Cd1 Ga4 S1 Sb4 in R3m, +1.6% uniaxial strain parallel to [11-20] by vdW-DF2 -> volume 32 Å³/atom
Co1 Cu4 Ni3 in Cmm2 by MACE-MPA-0 (machine-learned potential) -> volume 11 Å³/atom
B2 CoSi, +0.8% uniaxial strain parallel to [001] by N12 -> volume 11 Å³/atom
CO2 in Pbcn, at 1 GPa by HSE06+D3 -> volume 14 Å³/atom; vs observed: CO2 (Pa-3) at ambient pressure: volume = 14.82 Å³/atom (150 K, diffraction)
C1 Mo1 N1 Zr1 in P4mm by optB88-vdW -> volume 12 Å³/atom
NiFe8Pt in Cmmm by PET-OMat-S (machine-learned potential) -> volume 12 Å³/atom
K2CaSnSe4 in P2/m by HSE06 -> volume 29 Å³/atom
Nb5 Te2 in I4/mmm by vdW-DF-C09 -> volume 21 Å³/atom
Hg2 Mg1 S3 in Imm2 by HSE06 -> volume 25 Å³/atom
Te3 Ti1 in P4/mmm by LDA -> volume 26 Å³/atom
Al6 Cu1 Ru2 in C2/m, P = 5 GPa by PBEsol -> volume 13 Å³/atom
K2 O4 U1 in Cmmm by r2SCAN+D3(BJ) -> volume 21 Å³/atom; vs observed: K2 O4 U1 (I4/mmm): volume = 17.62 Å³/atom (diffraction)
Al1 Ir6 Ti5 in Immm by r2SCAN+rVV10 -> volume 15 Å³/atom
B1 Hf4 P3 in Pm-3m, P = 1.5 GPa by MS1 -> volume 17 Å³/atom
Br1 Cl4 In1 K4 in Cm, -2.4% biaxial strain parallel to (001) by PBEsol -> volume 30 Å³/atom
AuRhSe2 in P63/mmc by mBEEF -> volume 22 Å³/atom
Al1 Cu1 La1 in P-6m2 by MS-PBEl -> volume 23 Å³/atom
As1 Ga4 In3 P6 in R3m by PBEsol -> volume 23 Å³/atom
C1 Ge6 Si3 in R3m, -1% uniaxial strain parallel to [0001] by PBEsol -> volume 20 Å³/atom
Pt3 Ti2 W1 in P3m1 by PBEsol -> volume 15 Å³/atom
Y2Pt4ZnGa3 in P-4m2 by PBEsol -> volume 18 Å³/atom
C2 Ca1 O6 Pb1 in R-3 by MACE-MPA-0 (machine-learned potential) -> volume 14 Å³/atom
Br4 Ge1 in I-42m, P = 3 GPa by HSE06+D3 -> volume 29 Å³/atom; vs observed: Br4 Ge1 (P21/c) at ambient pressure: volume = 34.68 Å³/atom (93 K, diffraction)
ordered Cd0.4Zn0.6Se0.6Te0.4 in R3m, P = 1 GPa by PBEsol -> volume 26 Å³/atom
As2 Co6 La1 in P4/mmm by BEEF-vdW -> volume 15 Å³/atom
Cd1 Pb5 S3 Se3 in P4/mmm by PBEsol -> volume 26 Å³/atom
CsAg2CdF5 in Immm by PET-MAD-S 1.6 (machine-learned potential) -> volume 17 Å³/atom
Mg2 Pt9 Ru1 in P4/mmm by r2SCAN -> volume 15 Å³/atom
TiIrRhIn in I-4m2 by PET-MAD-S 1.6 (machine-learned potential) -> volume 16 Å³/atom
C5 Nb1 Si3 Ta1 in P3m1, +1% uniaxial strain parallel to [1-100] by BEEF-vdW -> volume 12 Å³/atom
ordered Hf0.5Zr1.5SiC3 in P3m1 by r2SCAN -> volume 14 Å³/atom
Hg2 Se2 Te5 Zn5 in R3m by PBEsol -> volume 28 Å³/atom